First-principles data

PET-OMat-S (machine-learned potential) gives the sodium copper ruthenium sulfide NaCu3Ru2S6 (space group C2/m, No. 12) (remark: without LO-TO splitting) a maximum zone-center phonon frequency (no LO-TO splitting) of 425 cm⁻¹.

PBE0@PBE gives a nanosheet of Ge1 Se4 Sn1 (+3.2% biaxial strain in its plane) an ionization potential (IP) of 6.96 eV.

DFT-PBEsol gives zinc blende SiGe (+1.2% biaxial strain in the (110) plane) (remark: without LO-TO splitting) a maximum zone-center phonon frequency (no LO-TO splitting) of 402 cm⁻¹. Measurements on Si0.5Ge0.5 (diamond-type random alloy, Fd-3m) find a highest zone-centre phonon of 490 cm⁻¹ (film, 300 K, Raman scattering).

DFT-PBE gives Cl3 P3 Sr2 Zr2 (space group Amm2, No. 38) a V/N of 25.1 Å^3/atom.